Simulation summary

Calculations on ordered Zr0.5Hf0.5C (#123) (constrained to the ZrTiC2 lattice) with DFT (PBE) yield an incompressibility of 322 GPa. With MS2, we obtain for ordered Si0.5Ge0.5 (#51) an isotropic shear modulus μ (Hill approximation) of 62.20 GPa and a modulus of elasticity (Hill average) of 151.2 GPa. Calculations on TiNbMoSi6 (#3) ((001) biaxial strain, ε∥ = +2.4%, ε⊥ = 0) with WC yield a DOS within ~0.2 eV of EF of 0.345 states/eV per atom, a strain energy of 22.22 meV atom⁻¹ and a mean biaxial stress (tension positive) of 10.07 GPa. With DFT (PBEsol), we obtain for Ba2WO5 (#62) a volume per atom of 15.1 Å3/atom. Experiment gives Ga2S3 (Cc) a volume of 21.34 Å³/atom (294 K, diffraction). Calculations on Ga2S3 (#167) with DFT (PBEsol) yield a volume per atom of 17.9 Å3/atom. Calculations on CaMnO3 (Pm-3m) (at 2.5 GPa) with WC yield a magnetization M of 0.00 μ_B/atom. Calculations on CSi9 (#44) with GFN1-xTB (tight binding) (remark: without LO-TO splitting) yield a maximum zone-center phonon frequency (no LO-TO splitting) of 587 cm⁻¹. With DFT (PBEsol), we obtain for Li2Sb2O3Te3 (#146) (under uniaxial strain of -2% in the [0001] direction) a mean ε_trans of 0.490 %.